formula & space group & case & observed & theory & remark & result \\
\hline
IrCo2Ag & P3m1 & - & - & DFT (r2SCAN) & doubtful: it includes the strain energy of another functional's geometry & formation energy from the elements 0.2 eV/atom \\
PdCs$_2$F$_6$ & Fm$\bar{3}$m, No. 225 & uniaxially strained by -2% along [111] & unstrained PdCs2F6 (Fm-3m): volume 20.25 Å³/atom (diffraction) & DFT-PBEsol & - & V/N 20 Å^3/atom \\
NiRuGe$_2$ & Pmc2$_1$, No. 26 & - & - & DFT (r2SCAN) & - & N(E) within ~0.2 eV of E$_F$ 0.243 states/eV per atom \\
CsRbPb2Br6 & P4/mmm & - & - & DFT-PBEsol & - & m$_e$* 0.19 m0 \\
HgCdTe$_2$ & P$\bar{4}$m2, No. 115 & - & - & DFT-PBEsol & - & formation energy from the elements -0.3 eV/atom \\
Zn$_3$CdO$_4$ & P3m1, No. 156 & - & Zn3CdO4 (alloy, P63mc): band gap 2.46 eV (film, near-band-edge luminescence) & PBE+D3 & - & calculated bandgap 0.2 eV \\
NbTaLi$_2$O$_6$ & R3, No. 146 & (0001) plane strained biaxially by +2.25% & - & DFT-PBE & doubtful & m$_e$* 1.42 m0 \\
rock-salt ScS & Fm-3m & - & - & DFT-PBEsol & - & N(E) within ~0.2 eV of E$_F$ 0.504 states/eV per atom; Fermi velocity averaged over the Fermi surface 7.559 10⁵ m/s; Voigt–Reuss–Hill shear modulus 60.97 GPa; E$_{Hill}$ 154.8 GPa; elastic modulus C$_{11}$ 276.8 GPa; elastic modulus C$_{12}$ 29.69 GPa \\
NbSrPS$_6$ & P312, No. 149 & - & - & DFT (LDA) & doubtful & N(E) within ~0.2 eV of E$_F$ 0.147 states/eV per atom \\
NbZr$_2$HfO$_8$ & I$\bar{4}$2m, No. 121 & - & - & optB88-vdW & doubtful: it includes the strain energy of another functional's geometry & formation energy from the elements -3.5 eV/atom \\
TaAlLuKO$_6$ & P4mm, No. 99 & - & - & DFT-PBE & - & density ρ 7.191 g/cc; average distance from each atom to its closest neighbor 2.066 Å; a-axis lattice constant 3.925 Å; length of lattice vector c 7.766 Å; mean distance d$_{avg}$ of the 4 nearest atoms from the Lu site 2.331 Å \\
SnSiO$_4$ & C2, No. 5 & (100) plane strained biaxially by -3% & - & HSE06@PBE & - & calculated bandgap 4.7 eV \\
PtIr$_3$Cu$_6$ & P$\bar{6}$m2, No. 187 & (0001) plane strained biaxially by +1.2% & - & DFT-PBEsol & - & V/N 13 Å^3/atom \\
HgCuAgI$_4$ & P222, No. 16 & (100) plane strained biaxially by +0.8% & - & GFN1-xTB (tight binding) & - & calculated E$_g$ (direct) 2.908 eV \\
ZnCdSeTe & R3m, No. 160 & (10$\bar{1}$0) plane strained biaxially by +2.4% & - & DFT (LDA) & - & length of lattice vector c 21.55 Å; density ρ 5.769 g/cc; average distance from each atom to its closest neighbor 2.562 Å; minimum first-shell distance around Zn 2.505 Å; maximum first-shell bond length around zinc 2.622 Å; ε$_⊥$ (normal to the (10$\bar{1}$0) plane) -2.363 % \\
As2Te3 & - & sheet, +2.4% biaxial strain in its plane & - & GLLB-SC & - & calculated E$_g$ (direct) 0.959 eV \\
Ti$_2$CaSrO$_6$ & I$\bar{4}$2m, No. 121 & - & - & hybrid DFT (HSE06) & - & calculated bandgap 3.6 eV \\
AlYSi$_2$O$_7$ & C2, No. 5 & - & - & hybrid DFT (HSE06) & - & calculated E$_g$ (direct) 6.600 eV \\
rutile NbO2 & P42/mnm & - & NbO2 (I41/a): volume 11.72 Å³/atom (diffraction) & DFT-PBEsol & - & V/N 12 Å^3/atom \\
Sc$_4$ZnMgO$_8$ & F$\bar{4}$3m, No. 216 & - & - & DFT-PBE & - & V/N 12 Å^3/atom \\
AlIn$_3$N$_2$Sb$_2$ & Pmm2, No. 25 & uniaxially strained by -1.6% along [010] & - & PET-MAD-S 1.6 (machine-learned potential) & - & V/N 22 Å^3/atom \\
Rh$_2$MnGe & Fm$\bar{3}$m, No. 225 & cell parameters taken from MnCo$_2$Ge & - & DFT-PBEsol & - & N(E) within ~0.2 eV of E$_F$ 0.524 states/eV per atom; Fermi velocity averaged over the Fermi surface 3.641 10⁵ m/s; spin polarisation near the Fermi level -15.22 %; maximum atom-resolved spin moment 3.400 μB \\
NiAgNaO$_2$ & Cmc2$_1$, No. 36 & - & - & PBE+U & - & a-axis lattice constant 2.824 Å; b 10.50 Å; length of lattice vector c 8.384 Å \\
vanadium rhenium sulfide (VReS₄) & - & nanosheet & - & AM05 & - & m$_e$* 0.54 m0 \\